First-principles data

Crystal  Space group  System  Theory  Theoretical bandgap energy [eV]  experimental value
TaW2Nb2  I4/mmm  -  PBEsol+SOC  0.0  -
1T-HfSe₂  #164  ε_biax = +0.75% in the (0001) plane  HSE06+D3(BJ)  1.2  unstrained HfSe2 (P-3m1): band gap = 1.1 eV
YTlSSe  #187  -  HSE06 hybrid DFT  1.9  -
CuZrSe2  P-3m1  on the lattice of LiZrSe2  HISS  0.0  -
KPt₂Se₃  #166  -  r2SCANh  1.6  -
PtPd₂In  #123  -  r2SCAN meta-GGA  0.0  -
TaNb₃C₂N₂  #187  -  HSE06 hybrid DFT  0.0  -
Li₃BrICl  #9  +1.5% equibiaxial strain in (100), other strain components zero  GW (G₀W₀@r2SCAN)  7.0  -